Computed values

Compound; Space group; System; Functional; Result; expt.
triclinic O28U5Y9; P-1; -; DFT-HSE06; formation energy per atom -3.63 eV/atom; -
orthorhombic AlNi2Y2(001) slab; Immm; spin-unpolarized; DFT-r2SCAN; surface energy 1.26 J m-2; -
L12 Pd3Ti(111) slab; -; -; DFT-r2SCAN; surface energy 1.70 J m-2; -
orthorhombic HfO12Sr4Ti3; Cmmm; -; the Bethe-Salpeter equation (on r2SCAN's bands); "lowest singlet exciton binding energy from the Bethe–Salpeter equation 0.363 eV; energy of the lowest singlet exciton relative to the lowest triplet 2.4 meV"; -
K2CuNbS4; Fddd; -; DFT-HSE06; calculated energy band gap 2.99 eV; -
monoclinic As5NdO15Rb2; Cc; -; DFT-r2SCAN; formation energy per atom -1.74 eV/atom; -
tetragonal Be2HgZr2; P4/mbm; -; DFT-r2SCAN; volume 16.3 Å3/atom; -
orthorhombic AsIn4P3; Amm2; -; r2SCAN+rVV10; "modulus of elasticity in shear 32 GPa; Young's modulus 84 GPa"; -
rhombohedral Rh4Ru; R-3m; -; G₀W₀@r2SCAN; "G0W0 quasiparticle lifetime of electrons 2 eV above the Fermi level 3.6 fs; mean free path for inelastic scattering of 2 eV electrons at the G0W0 level 4.2 nm; mean free path for inelastic scattering of 5 eV electrons at the G0W0 level 2.4 nm; inelastic lifetime τ of 2 eV holes in the G0W0 approximation 3.5 fs; hot-hole inelastic mean free path λ_h at 2 eV from one-shot GW 1.9 nm"; -
SnSb2Te3; P-3m1; -; r2SCAN+rVV10, with independent particles; "extinction coefficient κ of the film at a wavelength of 193 nm 1.53; film n at 193 nm 1.18"; -
rhombohedral CdMg3Rh4(10-17) slab; R-3m; -; DFT-r2SCAN; work function 3.82 eV; -
Cs3Na2Cl5; Immm; -; DFT-HSE06; "calculated direct band gap 6.04 eV; D_calc 3.16 g cm⁻³; energy relative to competing phases 29 meV per atom"; -
BaNiO3; P63cm; temperature: 300, grain: 20; Boltzmann equation in r2SCAN; "average κ_L at 300 K (BTE, r2SCAN) 14.87 W/m-K; worst-direction phonon thermal conductivity k_ph at 300 K (Boltzmann transport, r2SCAN) 2.63 W/m-K; κ_L,max/κ_L,min at 300 K (r2SCAN, BTE) 14.95; mean ratio of phonon line width to phonon frequency at 300 K (DFT-BTE, r2SCAN) 1.48 %; coherence fraction κ_C/(κ_P + κ_C) at 300 K from r2SCAN BTE calculations 5.89 %; mean phonon thermal conductivity κ_ph at 300 K and 20 nm grain size calculated with the r2SCAN functional 8.04 W/m-K"; -
triclinic Ga2O11Si4; P-1; -; r2SCAN+rVV10; calculated energy band gap 4.26 eV; -
monoclinic NdO3V; P2_1/m; -; harmonic phonons in HSE06 (with PBEsol+U's Born charges); "average phonon frequency (HSE06) 336 1/cm; harmonic ZPVE at the HSE06 level 62.4 meV per atom; HSE06-calculated lowest vibrational frequency among modes that double the unit cell (negative for an unstable mode) 69 1/cm; maximum phonon frequency (HSE06) 712 1/cm; HSE06 rms displacement of O along one axis at 0 K 0.0551 Å; average O force constant calculated with the HSE06 hybrid functional 178 N/m"; -
Li2Ti4O9; P-3c1; -; a calculation of effective masses (r2SCAN on HSE06's structure, without spin-orbit coupling); "conduction-band density of states effective mass 10.65 m_0; hole density-of-states effective mass 11.94 m_0; ⟨m_h*⟩ 4.11 m_0; minimum energy separation to the next conduction band for states near the CBM 0.00 eV; lightest principal electron mass 3.25 m_0; maximum directional electron effective mass 4.87 m_0"; -
tetragonal BiCu3Se4; I-42m; -; r2SCAN+rVV10; "phonon MFP at 50% of cumulative κ_L at 300 K from the Boltzmann transport equation with r2SCAN 24.1 nm; fractional four-phonon contribution to the inverse lifetime of heat-carrying phonons at 300 K from Boltzmann transport theory at the r2SCAN level 13.0 %"; -
hexagonal P3Pd2Sr3; P-62m; -; DFT-r2SCAN; incompressibility 56 GPa; -
tetragonal BiTeY; P4/nmm; -; Meep, on r2SCAN+rVV10; "ER of the wire-grid polarizer (WGP) at 193 nm 15.0 dB; pass-axis transmittance of the wire grid at 193 nm 29 %"; -
monoclinic Bi2(SeO3)3 (bismuth selenite); P2_1/c; -; DFT-r2SCAN; "D_calc 6.07 g cm⁻³; energy relative to competing phases -50 meV per atom; cohesive energy 3.75 eV/atom"; -
orthorhombic AlSi3Ti2; Amm2; wavelength: 300, thickness: 10; PBEsol, from the optical spectrum; Drude plasma frequency 3.32 eV; -
Tb5Rh2Te2; Cmce; no spin; DFT-r2SCAN; "D_calc 8.84 g cm⁻³; density of states at the Fermi level 0.847 per eV per atom"; -
tetragonal Cu4GaZn3(112) slab; P4/mmm; -; DFT-r2SCAN; work function 4.77 eV; -
PrZnGa; P63/mmc; (10-13) surface; DFT-r2SCAN; work function 3.33 eV; -
orthorhombic yttrium nickelate; -; -; DFT-r2SCAN; "modulus of elasticity in shear 89 GPa; Young's modulus 233 GPa"; -
orthorhombic CaZn2; Imma; -; the RPA on the bulk modulus (on r2SCAN's orbitals); bulk modulus in the random-phase approximation 47 GPa; -
NbTe5; Cmcm; -; vdW-DF-cx; formation energy per atom -0.22 eV/atom; -
monoclinic Cd2Ge2PSb3; C2; -; Boltzmann equation in r2SCAN+rVV10; "coherence fraction κ_C/(κ_P + κ_C) at 300 K from r2SCAN BTE calculations 1.30 %; r2SCAN+rVV10 anisotropy ratio (max/min) of the lattice thermal conductivity at 300 K 1.14; lattice thermal conductivity along the least conductive direction at 300 K (dispersion-corrected r2SCAN) 3.88 W/m-K; mean phonon Γ/ω (r2SCAN+vdW, 300 K) 1.3 %; average κ_L at 300 K (BTE, r2SCAN) 4.16 W/m-K"; -
orthorhombic Ba4CCaCu2O9; Amm2; -; BSE on r2SCAN; "O K-edge linear dichroism 2.68 Mb; BSE core-exciton binding energy of the first O K-edge peak -0.9 eV"; -
C14 HfAl2; P63/mmc; -; r2SCAN+rVV10; net magnetization 0.00 μ_B/atom; -
orthorhombic AgCa; Cmcm; -; r2SCAN, with independent particles; "extinction coefficient κ of the film at a wavelength of 365 nm 1.78; film n at 365 nm 0.60"; -
hexagonal NaPSn; P6_3mc; -; HSE06+D3; calculated energy band gap 1.06 eV; band gap = 0.95 eV (powder, diffuse reflectance)